Simulation summary

## cubic titanium manganese iridium germanide TiMnIrGe (F-43m, #216)
r²SCAN results
unit-cell edge length a: 5.969 Å

## orthorhombic niobium molybdenum vanadium sulfide Nb2MoVS8 (Pmm2, #25), As substitutional on S (next to 1 Mo and 2 Nb), 6.25% As
rVV10 results
unit-cell edge length a: 3.305 Å
b-axis lattice constant: 12.25 Å
unit-cell parameter c: 5.718 Å
mean dopant–neighbour distance over the 3 closest atoms: 2.645 Å
change in cell volume per atom: 0.203 %

## CaMgRuH6 (F-43m), Sr substituting for Mg, 1 in 8
r²SCAN results
unit-cell edge length a: 6.972 Å
mean dopant–neighbour distance over the 12 closest atoms: 2.584 Å
change in cell volume per atom: 2.950 %

## orthorhombic Rb2Au2SeTe (Amm2, #38)
HSE results
unit-cell edge length a: 7.385 Å
b-axis lattice constant: 7.149 Å
unit-cell parameter c: 8.528 Å
density: 5.690 g/cm³
mean distance to the closest neighbouring atom: 2.844 Å
shortest interatomic contact: 2.436 Å

## K4InBr5 (I4/m), Se substituting for Br (next to 2 In and 4 K), 1 in 20
r²SCAN results
unit-cell edge length a: 10.44 Å
unit-cell parameter c: 6.532 Å
mean dopant–neighbour distance over the 6 closest atoms: 3.143 Å
change in cell volume per atom: -1.623 %

## tetragonal titanium oxide Ti4O5 (I4/m, #87), W substitutional on Ti, 1 in 16
r²SCAN results
unit-cell edge length a: 6.636 Å
unit-cell parameter c: 4.117 Å
mean dopant–neighbour distance over the 6 closest atoms: 2.124 Å
change in cell volume per atom: 0.557 %

## tetragonal Ni6SiSb (P4/mmm, #123), Bi substitutional on Si, 1 in 4
r²SCAN results
unit-cell edge length a: 3.632 Å
unit-cell parameter c: 7.214 Å
mean dopant–neighbour distance over the 12 closest atoms: 2.620 Å
change in cell volume per atom: 3.561 %

## YCd2SbO6 (R3), Mo substituting for Sb, 1 in 4
r²SCAN results
unit-cell edge length a: 5.596 Å
unit-cell parameter c: 14.53 Å
mean dopant–neighbour distance over the 6 closest atoms: 1.979 Å
change in cell volume per atom: -0.198 %

## alpha-strontium carbodiimide (Pnma, #62), As substitutional on N (site 1 of 2), 1 in 16
HSE results
unit-cell edge length a: 12.90 Å
b-axis lattice constant: 4.021 Å
unit-cell parameter c: 5.405 Å
mean dopant–nearest-neighbour distance: 1.775 Å
change in cell volume per atom: 4.508 %

## trigonal Mg3Zn5S5Se3 (P3m1, #156), I substitutional on Se (site 3 of 3), 1 in 12
r²SCAN results
unit-cell edge length a: 3.983 Å
unit-cell parameter c: 25.93 Å
mean dopant–neighbour distance over the 4 closest atoms: 2.789 Å
change in cell volume per atom: 1.614 %

## triclinic calcium ruthenium oxide Ca2Ru3O8 (P1, #1), N substitutional on O (site 7 of 8), 1 in 16
r²SCAN results
unit-cell edge length a: 5.027 Å
b-axis lattice constant: 6.161 Å
unit-cell parameter c: 6.307 Å
mean dopant–neighbour distance over the 2 closest atoms: 1.785 Å
change in cell volume per atom: 0.051 %

## orthorhombic intermetallic Ta2AuAl (Immm, #71), Cu substitutional on Au, 1 in 9
r²SCAN results
unit-cell edge length a: 3.907 Å
b-axis lattice constant: 3.911 Å
unit-cell parameter c: 8.718 Å
mean dopant–neighbour distance over the 12 closest atoms: 2.840 Å
change in cell volume per atom: -0.633 %

## orthorhombic lutetium manganite (Pnma, #62)
r²SCAN results
unit-cell edge length a: 5.762 Å
b-axis lattice constant: 7.310 Å
unit-cell parameter c: 5.194 Å
measured: a = 5.785, b = 7.282, c = 5.19 Å (8 K, neutron powder diffraction, on the paper's own axes)

## cubic intermetallic CeMnNi4 (F-43m, #216), K substitutional on Ce, 1 in 4
GGA-PBEsol results
unit-cell edge length a: 6.865 Å
mean dopant–neighbour distance over the 16 closest atoms: 2.910 Å
change in cell volume per atom: 0.900 %

## Pd (Fm-3m), Hf substituting for Pd, 1 in 27
r²SCAN results
unit-cell edge length a: 3.919 Å
mean dopant–neighbour distance over the 12 closest atoms: 2.758 Å
change in cell volume per atom: 0.971 %

## hexagonal intermetallic PtZn2Al (P6_3/mmc, #194)
r²SCAN results
unit-cell edge length a: 4.221 Å
unit-cell parameter c: 8.011 Å

## orthorhombic zirconium palladium silicide ZrPdSi (Pnma, #62)
r²SCAN results
unit-cell edge length a: 6.643 Å
b-axis lattice constant: 3.890 Å
unit-cell parameter c: 7.620 Å
measured: a = 6.59, b = 3.89, c = 7.57 Å (quoted from experiment, on the paper's own axes)

## tetragonal cobalt gold telluride Co2AuTe4 (I4_1/amd, #141), Mn substitutional on Co, 1 in 8
GGA-PBEsol results
unit-cell edge length a: 7.667 Å
unit-cell parameter c: 10.82 Å
mean dopant–neighbour distance over the 6 closest atoms: 2.607 Å
change in cell volume per atom: 1.121 %

## orthorhombic intermetallic ScZnGaAl (Pmmm, #47)
r²SCAN results
unit-cell edge length a: 4.018 Å
b-axis lattice constant: 4.030 Å
unit-cell parameter c: 4.092 Å

## tetragonal intermetallic NbRu2RhAl2 (P4mm, #99), Ag substitutional on Ru (14-fold site), 1 in 8
r²SCAN results
unit-cell edge length a: 3.016 Å
unit-cell parameter c: 9.415 Å
mean dopant–neighbour distance over the 14 closest atoms: 2.886 Å
change in cell volume per atom: 0.490 %

## tetragonal intermetallic TaW3Mo2 (P4/mmm, #123), Fe substitutional on W (next to 4 Mo and 4 W), 1 in 12
r²SCAN results
unit-cell edge length a: 3.171 Å
unit-cell parameter c: 9.530 Å
mean dopant–neighbour distance over the 8 closest atoms: 2.720 Å
change in cell volume per atom: -0.751 %

## ThCdNAs (R-3m)
r²SCAN results
unit-cell edge length a: 4.192 Å
unit-cell parameter c: 33.01 Å

## hexagonal scandium gallium arsenide Sc10Ga3As3 (P-62m, #189)
r²SCAN results
unit-cell edge length a: 7.933 Å
unit-cell parameter c: 5.907 Å

## LaYPS (R3m)
r²SCAN results
unit-cell edge length a: 4.087 Å
unit-cell parameter c: 20.18 Å

## trigonal In2BNP2 (P3m1, #156)
GGA-PBEsol results
unit-cell edge length a: 3.598 Å
unit-cell parameter c: 9.201 Å

## hexagonal zirconium cobalt boride ZrCo3B2 (P6/mmm, #191), C substitutional on B, 1 in 12
r²SCAN results
unit-cell edge length a: 4.829 Å
unit-cell parameter c: 3.002 Å
mean dopant–neighbour distance over the 6 closest atoms: 1.981 Å
change in cell volume per atom: -0.400 %

## orthorhombic barium strontium sulfide Ba2SrS3 (Immm, #71)
HSE results
unit-cell edge length a: 4.436 Å
b-axis lattice constant: 6.303 Å
unit-cell parameter c: 13.35 Å
density: 4.079 g/cm³
mean distance to the closest neighbouring atom: 3.103 Å
shortest interatomic contact: 3.063 Å

## rhombohedral GeAs2Te4 (R-3m, #166)
r2SCAN+rVV10 results
unit-cell edge length a: 4.084 Å
unit-cell parameter c: 40.36 Å
measured: a = 4.083, c = 40.38 Å (trigonal)

## post-perovskite magnesium metasilicate
GGA-PBEsol results
unit-cell edge length a: 2.692 Å
b-axis lattice constant: 9.113 Å
unit-cell parameter c: 6.668 Å

## tetragonal Cs2N3Br (P4/mbm, #127)
HSE results
unit-cell edge length a: 6.416 Å
unit-cell parameter c: 8.363 Å
density: 3.740 g/cm³
mean distance to the closest neighbouring atom: 2.318 Å
average distance from Br to its 18 nearest neighbors: 4.137 Å

## Zr6VGa2, (10-10) film, about 13 Å thick (on the ordered crystal's own axes)
GGA-PBEsol results
unit-cell edge length a: 3.620 Å
b-axis lattice constant: 7.533 Å
mean distance to the closest neighbouring atom: 2.763 Å
vertical distance between the top and bottom atoms: 11.21 Å

## M-YTaO4 (C2/c), Cu substituting for Ta, 12.5% Cu
r²SCAN results
unit-cell edge length a: 6.938 Å
b-axis lattice constant: 10.96 Å
unit-cell parameter c: 5.034 Å
change in cell volume per atom: -0.517 %